At the r²SCAN+D4 level, GaBN$_{2}$ [P-6m2, no. 187] (at 3 GPa) shows an atomic volume of 11.6 A^3/atom.
In the lab, unstrained TiSe (Pnma) shows a volume of 17.56 Å³/atom (diffraction). According to GGA-PBEsol, TiSe (titanium monoselenide) [Pnma, no. 62] (-2.4% biaxial strain in the (001) plane) has an atomic volume of 16.4 A^3/atom.
According to GGA-PBEsol, Ni$_{4}$PtCo$_{3}$ [P4/mmm, no. 123] has an atomic volume of 11.1 A^3/atom.
At the MACE-MPA-0 (machine-learned potential) level, Au$_{2}$Pd [C2/m, no. 12] (-3.6% uniaxial strain along [010]) shows an atomic volume of 17.0 A^3/atom.